formula; space group; system; method; result; expt.
ordered In0.5Al0.5P; Cm, No. 8; zinc replacing indium (site 3 of 3), 11.1% Zn; r2SCAN; "lattice constant a 13.26 Å; unit cell dimension b 3.973 Å; length of lattice vector c 11.40 Å; mean distance between the dopant and its 4 nearest neighbours 2.407 Å; volumetric strain based on volume per atom -1.385 %"; -
Ca6As2Cl3Br3; P-4m2; S substituting for Cl (site 2 of 2), 1 in 6; PBEsol; "lattice constant a 5.761 Å; length of lattice vector c 11.59 Å; mean distance between the dopant and its 4 nearest neighbours 2.783 Å; volumetric strain based on volume per atom -0.298 %"; -
NiAl2; P-3m1, No. 164; -; PBEsol; "lattice constant a 2.778 Å; length of lattice vector c 6.049 Å; D_calc 4.626 g/cm³; mean nearest-neighbor separation 2.455 Å; minimum nearest-neighbour distance 2.455 Å"; -
YScN2; P3m1; Zr substituting for Y (site 2 of 3), 11.1% Zr; LDA; "lattice constant a 3.266 Å; length of lattice vector c 15.96 Å; mean distance between the dopant and its 6 nearest neighbours 2.252 Å; volumetric strain based on volume per atom -1.205 %"; -
CdCl2; C2/m, No. 12; gallium replacing cadmium, 1 in 12; rev-vdW-DF2; "lattice constant a 6.667 Å; unit cell dimension b 3.850 Å; length of lattice vector c 6.217 Å; mean distance between the dopant and its 6 nearest neighbours 2.635 Å; volumetric strain based on volume per atom -0.211 %"; -
ordered Ge0.75Si0.25; Cm, No. 8; -; r2SCAN; "lattice constant a 14.70 Å; unit cell dimension b 3.943 Å; length of lattice vector c 9.440 Å"; -
ScAl3N4; Cm; -; PBE; "lattice constant a 21.09 Å; unit cell dimension b 3.224 Å; length of lattice vector c 5.640 Å"; -
Ba3Si6N2O12; P-3, No. 147; -; r2SCAN; "lattice constant a 7.520 Å; length of lattice vector c 6.488 Å; D_calc 4.184 g/cm³; mean nearest-neighbor separation 1.774 Å; mean bond length at the Ba site for 6-fold coordination 2.822 Å"; a = 7.505, c = 6.47 Å
NbMoCo4; F-43m, No. 216; -; PBEsol; lattice constant a 6.581 Å; -
Pt3Fe; P4/mmm, No. 123; aluminum replacing iron, 1 in 8; LDA; "lattice constant a 3.844 Å; length of lattice vector c 3.813 Å; mean distance between the dopant and its 12 nearest neighbours 2.718 Å; volumetric strain based on volume per atom 0.329 %"; -
Cs2CdSe2O6; R-3m, No. 166; -; PBEsol; "lattice constant a 5.825 Å; length of lattice vector c 20.70 Å"; a = 5.825, c = 20.801 Å (298 K, diffraction)
ZrTiPt6; P63/mmc; -; PBEsol; "lattice constant a 5.588 Å; length of lattice vector c 9.091 Å"; -
Li4NF; I41/a, No. 88; oxygen replacing nitrogen, 1 in 8; PBEsol; "lattice constant a 4.854 Å; length of lattice vector c 9.846 Å; mean distance between the dopant and its 8 nearest neighbours 2.080 Å; volumetric strain based on volume per atom 0.787 %"; -
cubic CdTe; -; -; PBEsol; "lattice constant a 6.489 Å; D_calc 5.833 g/cm³; mean nearest-neighbor separation 2.810 Å; minimum nearest-neighbour distance 2.810 Å"; a = 6.477 Å (cubic), density = 5.86 g/cm³ (300 K)
CrMn2Te3; P-1, No. 2; -; PBEsol; "lattice constant a 3.981 Å; unit cell dimension b 6.109 Å; length of lattice vector c 10.53 Å"; -
Ni3RuPt2; C2/m; Cu substituting for Ni (site 1 of 2), 16.7% Cu; PBEsol; "lattice constant a 4.608 Å; unit cell dimension b 7.966 Å; length of lattice vector c 4.427 Å; mean distance between the dopant and its 12 nearest neighbours 2.631 Å; volumetric strain based on volume per atom 0.418 %"; -
ordered MoS1.5Se0.5; R3m, No. 160; gallium replacing molybdenum (next to 6 S), 1 in 8; PBE+D3(BJ); "lattice constant a 3.236 Å; length of lattice vector c 35.64 Å; mean distance between the dopant and its 6 nearest neighbours 2.454 Å; volumetric strain based on volume per atom 1.078 %"; -
ordered Hf0.25Ti0.75N; Pm-3m, No. 221; -; r2SCAN; lattice constant a 4.326 Å; -
InAlO3; R3c, No. 161; -; PBEsol; "lattice constant a 5.150 Å; length of lattice vector c 13.34 Å"; -
Fe2PtPd; Pmmm, No. 47; -; PBEsol; "lattice constant a 2.679 Å; unit cell dimension b 3.707 Å; length of lattice vector c 5.362 Å; D_calc 12.88 g/cm³; mean nearest-neighbor separation 2.648 Å; minimum nearest-neighbour distance 2.645 Å"; -
MgGeP2; Pna21; -; r2SCAN; "lattice constant a 6.745 Å; unit cell dimension b 8.107 Å; length of lattice vector c 6.479 Å"; -
rutile-type RuO2; -; tin replacing ruthenium, 1 in 8; PBEsol; "lattice constant a 4.509 Å; length of lattice vector c 3.113 Å; mean distance between the dopant and its 6 nearest neighbours 2.055 Å; volumetric strain based on volume per atom 2.518 %"; -
B3PAs2; Imm2, No. 44; germanium replacing arsenic, 1 in 10; r2SCAN; "lattice constant a 3.319 Å; unit cell dimension b 9.961 Å; length of lattice vector c 4.709 Å; mean distance between the dopant and its 4 nearest neighbours 2.075 Å; volumetric strain based on volume per atom -0.057 %"; -
ordered Ge0.7Si0.3; Cm, No. 8; bismuth replacing silicon (site 2 of 3), 1 in 9; PBEsol; "lattice constant a 6.974 Å; unit cell dimension b 4.014 Å; length of lattice vector c 16.39 Å; mean distance between the dopant and its 4 nearest neighbours 2.706 Å; volumetric strain based on volume per atom 3.121 %"; -
PtCoOSe; R3m, No. 160; -; PBEsol; "lattice constant a 3.067 Å; length of lattice vector c 19.84 Å; D_calc 10.76 g/cm³; mean nearest-neighbor separation 2.047 Å; minimum nearest-neighbour distance 1.977 Å"; -
PtPdSi2; Cc, No. 9; -; PBE; "lattice constant a 7.101 Å; unit cell dimension b 12.15 Å; length of lattice vector c 5.640 Å; lattice parameter β (conventional cell) 90.05 degrees"; -
CuSnO2; Pm, No. 6; -; LDA; "lattice constant a 4.467 Å; unit cell dimension b 3.244 Å; length of lattice vector c 10.44 Å"; -
rock-salt LaTe; Fm-3m, No. 225; chlorine replacing tellurium, 1 in 16; r2SCAN; "lattice constant a 6.461 Å; mean distance between the dopant and its 6 nearest neighbours 3.167 Å; volumetric strain based on volume per atom -1.372 %"; -
L10 CoNi; P4/mmm, No. 123; iron replacing nickel, 6.25% Fe; PBEsol; "lattice constant a 2.429 Å; length of lattice vector c 3.528 Å; mean distance between the dopant and its 12 nearest neighbours 2.457 Å; volumetric strain based on volume per atom 0.369 %"; -
Pb6SeTe5; P-1, No. 2; -; PBE; "lattice constant a 4.598 Å; unit cell dimension b 7.963 Å; length of lattice vector c 12.16 Å"; -
Ag3Sb; Pmmn, No. 59; silicon replacing antimony, under +2% of biaxial strain in the (010) plane, 12.5% Si; PBEsol; "lattice constant a 4.893 Å; unit cell dimension b 5.734 Å; length of lattice vector c 5.356 Å; mean distance between the dopant and its 12 nearest neighbours 2.904 Å; volumetric strain based on volume per atom -0.980 %"; -
ordered Hf0.5Zr0.5STe; -; phosphorus replacing sulfur (next to 2 Hf and 1 Zr) in a sheet, 1 in 12; PBE; "lattice constant a 3.811 Å; unit cell dimension b 6.600 Å; thickness t measured between outermost atomic centres 3.323 Å; mean distance between the dopant and its 3 nearest neighbours 2.523 Å; relative change in area per atom 0.790 %"; -